Formula; Space group; System; Theory; Remark; Result; observed
Ca1 F6 K2 Zn1; Fm-3m; -; HSE06; -; K0 63 GPa; -
Cd1 Mg1 Te2; P-4m2; pressurized to 1 GPa; M05; -; calculated minimum vertical band gap 3.481 eV; -
Bi2S2Se; Pnnm; -; PET-OMat-S (machine-learned potential); -; volume per atom 30.9 Å³ per atom; -
Cd1 Cs1 P1; P6_3/mmc; -; r²SCAN; -; formation energy from the elements -0.45 eV atom⁻¹; -
Cd1 Hg1 S2; I-42d; biaxially strained by +1.5% in the (100) plane; SevenNet-0+D3(BJ) (machine-learned potential); -; min. optical phonon freq. at Γ (imag. as negative) 25.39 1/cm; -
Cd1 F4 Rb2; I4/mmm; biaxially strained by -0.8% in the (001) plane; r²SCAN+D3(BJ)-ATM; -; "min. optical phonon freq. at Γ (imag. as negative) 62.14 1/cm; mean electronic dielectric constant ε∞ 2.172; polarization-averaged long-wavelength refractive index 1.474; birefringence Δn (ne − no) -0.002"; -
Y2RuMg; P4/mmm; -; GGA-PBEsol; -; "min. optical phonon freq. at Γ (imag. as negative) 84.56 1/cm; phonon-limited in-plane resistivity ρab at 300 K 29.04 μΩ·cm; ρph(300 K) along c 19.89 μΩ·cm; total EPC strength λ 0.296; electron mean free path λ (300 K) 7.122 nm"; -
Bi1 La1 O2 S1; P3m1; -; LC-ωPBE; -; calculated minimum vertical band gap 8.474 eV; -
Al2 Si1 Te1; I-42d; -; PET-OMat-S (machine-learned potential); without LO-TO splitting; highest optical phonon frequency at Γ 458 1/cm; -
Ir2 Mo1 Zn1; Cmmm; -; GGA-PBEsol; -; calculated electronic band gap 0.00 eV; -
Sc4Mn5RuSn2; C2/m; -; r²SCAN; -; "average distance d_avg from Ru to the 8 nearest atoms 2.808 Å; average distance d_avg from Mn to the 8 nearest atoms 2.864 Å"; -
Co1 Mn2 Sn1; F-43m; -; AM05; -; "N(E) within ~0.2 eV of EF 1.317 states/eV per atom; average vF 2.133 10⁵ m/s"; -
Y2GeC; R-3m; -; PET-OMat-S (machine-learned potential); -; formation energy from the elements -0.52 eV atom⁻¹; -
Cd1 Mg3 Ti8; C2/m; -; PET-MAD-S 1.6 (machine-learned potential); -; K0 79 GPa; -
RuTaO4; I41md; -; N12-SX; -; magnetic moment per atom 0.17 Bohr magnetons per atom; -
Al1 Ge2 Sb1; I-42d; -; HISS; -; calculated electronic band gap 1.08 eV; -
Cd1 Hg2 Se5 Zn2; R3m; biaxially strained by +3.6% in the (0001) plane; HISS+SOC; -; calculated electronic band gap 1.00 eV; -
Hf2 S1 Se5 Zr1; P3m1; -; HSE06+D3(BJ); -; formation energy from the elements -1.60 eV atom⁻¹; -
nickel(II) telluride (NiTe); R-3m; +1% uniaxial strain parallel to [1-100]; rVV10; -; "N(E) within ~0.2 eV of EF 0.752 states/eV per atom; average vF 4.592 10⁵ m/s; strain energy per atom 0.490 meV atom⁻¹; σ (uniaxial, tension positive) 0.648 GPa"; -
In2AlP3; P-3m1; -2% biaxial strain in the (0001) plane; GGA-PBEsol; -; calculated electronic band gap 0.00 eV; -
As1 In5 P2 Sb2; I-4m2; -; r²SCAN+SOC; -; formation energy from the elements -0.29 eV atom⁻¹; -
Al2 N3 Sc1; I-4m2; -; mBJ; -; CBM effective mass 0.59 m0; -
Al4 Ta1; I4/m; -; HSE06; -; N(E) within ~0.2 eV of EF 0.436 states/eV per atom; -
Sc2Co3Ga; R-3m; -; LDA; -; N(E) within ~0.2 eV of EF 1.129 states/eV per atom; -
sodium diselenide (NaSe); R3m; -; evGW0@r²SCAN; -; calculated electronic band gap 2.40 eV; -
Cu1 Ga2 Na1 O4; P-6m2; -; HSE06; -; min. optical phonon freq. at Γ (imag. as negative) -143.7 1/cm; -
As4 In5 Sb1; R3m; keeping the In5P4Sb lattice; MACE-MPA-0 (machine-learned potential); -; min. optical phonon freq. at Γ (imag. as negative) 21.74 1/cm; -
PdSn; Pnma; -; GGA-PBEsol; -; volume per atom 19.0 Å³ per atom; volume = 18.74 Å³/atom (diffraction)
Ag1 La1 Li2 P2; P-3m1; +1.5% uniaxial strain parallel to [0001]; LDA; -; "strain energy per atom 1.462 meV atom⁻¹; σ (uniaxial, tension positive) 1.923 GPa"; -
Hf1 O4 Sn1; Cmmm; biaxially strained by +1% in the (001) plane; DD-r²SCANH; -; calculated electronic band gap 4.95 eV; -
sulvanite-type copper vanadium telluride; -; -; TM; -; formation energy from the elements -0.19 eV atom⁻¹; -
Ca1 La1 Pr1 Zn1; I4/mmm; -; HISS; -; "N(E) within ~0.4 eV of EF 0.710 states/eV per atom; DOS spin polarization near EF 12.23 %; highest spin moment of any atom 2.052 μ_B"; -